HfTe2, sheet | rVV10 | computed VBM–CBM gap: 0.00 eV
CdPbGeSe₄ [I4̄, No. 82] | PBE | computed VBM–CBM gap: 1.31 eV
NaAsNI [R3m, No. 160] | PBEsol | computed smallest valence-to-conduction band gap at the same k-point: 1.069 eV
SnWS₄ [Imma, No. 74], -3% biaxial strain in the (001) plane | PBEsol | cell volume per atom: 21.5 A^3/atom
TbN [Fm-3m], +0.8% uniaxial strain along [111] | PBE | mean Fermi velocity ⟨vF⟩: 0.855 10⁵ m/s | maximum local spin moment: 5.876 μB | energy difference ΔE with respect to the unstrained lattice: 0.674 meV/atom | axial stress under uniaxial loading (tensile positive): 2.075 GPa [expt.: unstrained TbN (Fm-3m): ordered moment 7 μB (powder, for Tb, neutron diffraction)]
manganese chromite [I4₁md, No. 109] | PBEsol | effective mass of electrons: 1.13 m₀
AlVO₃ [R3̄, No. 148] | revPBE | magnetic moment: 0.40 μ_B/atom
Li₄PCl [R3̄m, No. 166], -3% biaxial strain in the (0001) plane | PBEsol | cell parameter a: 4.058 angstrom | c lattice constant: 21.32 angstrom | D_calc: 1.543 g/cm³ | nearest-neighbor distance averaged over all atoms: 2.406 angstrom | shortest Cl nearest-neighbour distance: 2.638 angstrom | longest Cl bond length in the first coordination shell: 2.638 angstrom
Li₆SiWTe₈ [P4̄2m, No. 111] | PBE | cell volume per atom: 36.6 A^3/atom
wurtzite zinc sulphide | GW (G0W0 from PBEsol) | computed VBM–CBM gap: 3.39 eV [expt.: band gap 3.91 eV (2H, 2 K, gap at Gamma)]
HfAl₂BaO₆ [I4̄2m, No. 121] | PBEsol | reciprocal of the direction-averaged inverse hole effective mass: 0.962 m₀
ReMo₂WS₈ [Cm, No. 8] | PBE+D3(BJ) | cell volume per atom: 17.2 A^3/atom
SnGeSSe₃ [Pm, No. 6] | PET-MAD-S 1.6+D3(BJ) (machine-learned potential) (remark: without LO-TO splitting) | highest optical phonon frequency at Γ: 326 cm⁻¹
Al₆WTi [C2/m, No. 12] | r2SCAN | avg. NN distance at the W site (12 neighbors): 2.784 angstrom
AlB2-type titanium diboride [P6/mmm, No. 191], +3.38% shear strain between [0001] and [1-100] | PBEsol (remark: without LO-TO splitting) | highest optical phonon frequency at Γ: 904 cm⁻¹
ScInO₃ [R32, No. 155] | RPBE (remark: doubtful) | reciprocal of the direction-averaged inverse hole effective mass: 1.484 m₀
SnSi₂Ge₃ [P3m1, No. 156], +1% biaxial strain in the (0001) plane | PBEsol | out-of-plane strain ε⊥ for the (0001) orientation: -0.411 %
Eu₂STe [P4/mmm, No. 123] | SevenNet-l3i5 (machine-learned potential) | elastic stiffness c44: 16.87 GPa | VRH Poisson's ratio: 0.229 | aggregate compressional wave velocity VP: 3.326 km s⁻¹ | transverse acoustic velocity vT in polycrystalline form: 1.972 km s⁻¹ | θD^el: 207.3 K
PtSSe [Cm, No. 8], on the lattice of SnSSe | rVV10 | nearest-neighbor distance averaged over all atoms: 2.516 angstrom | avg. NN distance at the Pt site (6 neighbors): 2.538 angstrom
W3MoS8 [Imm2], +1.6% biaxial strain in the (010) plane | GFN1-xTB (tight binding) | effective mass of electrons: 0.72 m₀
ZnCd₃O₄ [P1, No. 1] | MACE-MPA-0 (machine-learned potential) (remark: doubtful: the cells may differ in a second way, such as a distortion that only some of them made, so their differences needn't come from the stated change) | total energy with respect to the C2/m-ordered phase: -5.110 meV/atom
GaInN₂ [P3m1, No. 156] | MACE-MPA-0 (machine-learned potential) | formation energy from the elements: -0.18 eV per atom
WO3 [Cmcm], +0.8% biaxial strain in the (010) plane | PBE | cell parameter a: 5.557 angstrom | cell parameter along the b axis: 5.494 angstrom | c lattice constant: 7.598 angstrom | D_calc: 6.638 g/cm³ | nearest-neighbor distance averaged over all atoms: 1.829 angstrom | shortest O nearest-neighbour distance: 1.798 angstrom [expt.: unstrained WO3 (P21/c): density 7.16 g/cm³]
AlSc₂N₃ [P3̄m1, No. 164], +3% uniaxial strain along [1-100] | PBEsol | mean strain normal to the load axis: -0.584 %